Simulation summary

crystal & symmetry & system & method & volume [Å³/atom] & measured \\
\hline
ST12 carbon & - & - & SCC-DFTB (tight binding) & 6 & C (Fd-3m): volume = 5.67 Å³/atom (diffraction) \\
Ta$_{2}$YLuO$_{8}$ & P2 & - & GGA-PBEsol & 12 & - \\
Rh$_{8}$Mn$_{3}$CdO$_{16}$ & P$\bar{4}$m2 & - & PBE+U & 12 & - \\
Pb$_{2}$LuAsO$_{6}$ & P4/mmm & external pressure of 20 GPa & GGA-PBEsol & 12 & - \\
MoSiC2 & P3m1 & - & PET-MAD-S 1.6 (machine-learned potential) & 11 & - \\
AlN & Fm-3m & - & MACE-MPA-0 (machine-learned potential) & 8 & AlN (P63mc): volume = 10.43 Å³/atom (diffraction) \\
iron diantimonide & Pnnm & biaxially strained by -1.5% in the (010) plane & GGA-PBEsol & 19 & unstrained FeSb2 (Pnnm): volume = 20.94 Å³/atom (diffraction) \\
Al$_{2}$NiTa & Fm$\bar{3}$m & - & r2SCAN meta-GGA & 14 & - \\
Ni2GeSi & P21/m & -1.6% biaxial strain in the (100) plane & GGA-PBEsol & 12 & - \\
AgLiF$_{2}$ & R$\bar{3}$m & - & PBE+D3 & 12 & - \\
silicon carbide & P$\bar{6}$m2 & uniaxial strain ∥ [1$\bar{1}$00]: +1% & GFN1-xTB (tight binding) & 16 & unstrained SiC (R3m): volume = 10.33 Å³/atom (diffraction) \\
FePt & C2/m & - & EAM (force field) & 13 & FePt (P4/mmm): volume = 13.70 Å³/atom (diffraction) \\